Computed values

Q: What does DFT (r2SCAN) give for GdTiO3 (Pnma)?
A: The density ρ is 7.16 g/cc, the energy relative to the most stable decomposition products is 2 meV atom⁻¹ and the cohesion energy is 6.94 eV per atom.

Task: estimate the DFT (r2SCAN) result for Sr2In7 (P-3m1).
Answer: formation energy from the elements -0.4 eV per atom

Task: estimate the DFT (r2SCAN) result for MnRuAs4 (P2/m).
Answer: formation energy from the elements -0.3 eV per atom

Task: estimate the DD-r²SCANH with spin-orbit coupling result for Sr9Ag2Zn4O14 (C2/m).
Answer: DD-r2SCANH minimum direct gap minus fundamental gap 0.13 eV

Q: What does DFT (r2SCAN) give for TbRh2Ge2 (I4/mmm) (remark: 4f moments left out)?
A: The magnetic moment is 0.0 Bohr magnetons per atom.
Measurements on TbRh2Ge2 (I4/mmm) find a saturation moment per atom of 1.76 μB (in a saturating field, 1.5 K, extraction magnetometry).

Q: What does DFT (r2SCAN) give for SrTeO3 (P21/c)?
A: The density ρ is 5.09 g/cc, the energy relative to the most stable decomposition products is -11 meV atom⁻¹ and the cohesion energy is 4.62 eV per atom.
Experiment gives SrTeO3 (phase not stated) a density of 4.82 g/cm³.

Q: What does hybrid DFT (HSE06) give for Rb2AgVCl6 (P-3m1)?
A: The theoretical band-gap energy is 2.8 eV.

Q: What does DFT (r2SCAN) give for Cs2NaAlF6 (Fm-3m)?
A: The formation energy from the elements is -3.4 eV per atom.

Task: estimate the DFT (r2SCAN) result for GdNi3Al9 (R32).
Answer: average volume per atom 16 Å3/atom
As measured, GdNi3Al9 (R32) has a volume of 16.26 Å³/atom (diffraction).

Q: What does r²SCAN+rVV10 give for PrMgRh (Pnma)?
A: The formation energy from the elements is -0.6 eV per atom.

Q: What does DFT (r2SCAN) give for the (310) antiperovskite Na3OI surface?
A: The specific surface energy is 0.5 J/m^2.

Q: What does DFT (r2SCAN) give for Zr3Co2 (C2/m)?
A: The theoretical band-gap energy is 0.0 eV.

Q: What does PBEsol+DMFT at 600 K with a fixed double counting give for Fe4Ti2O9 (Cc) (double counting: fixed, bands: pbesol, kelvin: 600)?
A: The magnetic-ion PDOS normalized to the total DOS at the poorer DMFT gap edge (0 when the gap is absent or determined by a wide band) is 0.00 %.

Task: estimate the DFT (r2SCAN) result for the (001) Ti5CuSb2 surface (I4/mcm).
Answer: workfunction 3.5 eV

Q: What does r²SCAN+rVV10 give for Hg2CdTeS2 (Cmc21)?
A: The average volume per atom is 28 Å3/atom.

Q: What does DFT (r2SCAN) give for Ti3Te4 (P63/m)?
A: The theoretical band-gap energy is 0.0 eV.

Q: What does DFT (r2SCAN) give for InIrO4 (P2/c)?
A: The magnetic moment is 0.0 Bohr magnetons per atom.

Task: estimate the r²SCAN+rVV10 result for Y2SiTe (R-3m).
Answer: average volume per atom 27 Å3/atom

Q: What does r²SCAN+rVV10 give for Bi2(SeO3)2(SeO4) (C2/c)?
A: The K0 is 43 GPa.

Q: What does DFT (r2SCAN) give for the (112) MnGaGe surface (P4/nmm)?
A: The workfunction is 4.3 eV.

Task: estimate the DFT (r2SCAN) result for FeNi5P (P4/mmm).
Answer: maximum local moment m_max 3.37 Bohr magnetons, saturation magnetic polarisation Js 0.00 T, magnitude of the spin polarisation of the Fermi-level density of states 0.00 % and E(lowest non-FM order) − E(FM) -22 meV per magnetic atom

Task: estimate the r²SCANh result for Bi2SnSe4 (R-3m).
Answer: theoretical minimum direct band gap 1.09 eV, density ρ 6.89 g/cc and energy relative to the most stable decomposition products 16 meV atom⁻¹

Task: estimate the DFT (r2SCAN) result for ordered Zr0.5Ti1.5As (I4mm).
Answer: formation energy from the elements -1.0 eV per atom

Task: estimate the a learned potential, Reuss's bound at 300 K, on a structure that the potential relaxed and DFT didn't result for Cd2SnSiP4 (I-4).
Answer: Reuss-averaged bulk modulus BR at room temperature (ML potential) 76.5 GPa

Task: estimate the DFT (r2SCAN) result for η-carbide-type W3Co3N.
Answer: maximum local moment m_max 1.81 Bohr magnetons, saturation magnetic polarisation Js 0.76 T, magnitude of the spin polarisation of the Fermi-level density of states 9 % and E(lowest non-FM order) − E(FM) 67 meV per magnetic atom

Q: What does DFT (r2SCAN) give for Ti6ON2 (P-31m)?
A: The theoretical band-gap energy is 0.0 eV.

Task: estimate the r²SCAN+D4 result for C6H7O2N3 (P212121).
Answer: average volume per atom 9 Å3/atom
Experimentally, it has a volume of 8.92 Å³/atom (100 K, diffraction).

Q: What does diffusion Monte Carlo on cohesion (with LDA's fixed nodes, against r²SCAN+rVV10) give for Ca2AsI (R-3m)?
A: The change in cohesive energy on going from DFT to diffusion QMC is -0.24 eV per atom.

Q: What does r²SCAN+U give for La4MgMo2O12 (P-1)?
A: The K0 is 107 GPa.

Task: estimate the r²SCAN+DMFT at 600 K with a fixed double counting, paramagnetic result for Hf2Co2Ni5 (C2/m).
Answer: energy gap from paramagnetic DMFT 0.0 eV, correlation-induced mass enhancement calculated with DMFT 1.50, γ_DMFT per f.u. 31.0 mJ/(mol K²), maximum DMFT instantaneous local moment √⟨m_z²⟩ 1.44 Bohr magnetons and maximum persistent local magnetic moment along one axis in the paramagnetic state (DMFT) 0.38 Bohr magnetons

Q: What does DFT-PBEsol give for V2RuPt (Cmmm)?
A: The average volume per atom is 14 Å3/atom.

Q: What does hybrid DFT (HSE06) give for Ag2Cr2O7 (P-1)?
A: The theoretical minimum direct band gap is 2.50 eV.